First-principles data

In experiments on bulk PdSeS (alloy, Pbca), the band gap is 0.65 eV. the PdSeS (010) surface (Pca2$_{1}$) (11.4 Å film) was studied in HSE06 (remark: doubtful: the step to a band edge, which was taken from another method's bands, may not hold here), where its calculated electronic band gap equals 0.31 eV.
N substituting for S in MnS (R-3m) (1 in 14) was studied in PBEsol, where its lattice constant a equals 3.517 Å, its lattice constant c equals 8.500 Å, its average distance from the dopant site to its 6 nearest neighbors equals 2.035 Å and its relative variation of the volume per atom equals -4.978 %.
the Pt$_{2}$Si$_{3}$ (0001) surface (P6$_{3}$/mmc) (18.1 Å film) was studied in PBEsol, where its surface energy equals 1.33 J/m2.
As measured, AlN (P63mc) has an ionisation energy of 9.5 eV (air-exposed epitaxial film, unchanged after sputter and anneal, synchrotron ARUPS). Within PBE, the wurtzite AlN (10$\bar{1}$0) surface (P6$_{3}$mc) (10.9 Å film) is found to have a valence band maximum below the vacuum level of 5.63 eV.
Within LDA, a sheet of SnSSe (C2/m) (1 layer) is found to have a valence band maximum below the vacuum level of 6.29 eV.
Pt$_{3}$In$_{7}$ (Im$\bar{3}$m) was studied in LDA+SOC (remark: doubtful), where its mean density of states in a window of roughly ±0.4 eV centred on E$_{F}$ equals 0.304 states/eV per atom.
Measurements on CoSi2 (Fm-3m) find a work function of 4.77 eV (photoemission in ultrahigh vacuum). Within PBE, the fluorite-type CoSi$_{2}$ (111) surface (Fm$\bar{3}$m) (9.2 Å film) is found to have an E$_{vac}$ − E$_{F}$ of 5.16 eV.
Within PBE+D3(BJ), Sb at the Se position (site 1 of 3) in In$_{2}$Ga$_{2}$Se$_{3}$Te (P3m1) (1 in 12) (remark: doubtful) is found to have a net μ$_{spin}$ per cell of 0.214 μ_B and a largest on-site spin moment of 0.044 μ_B.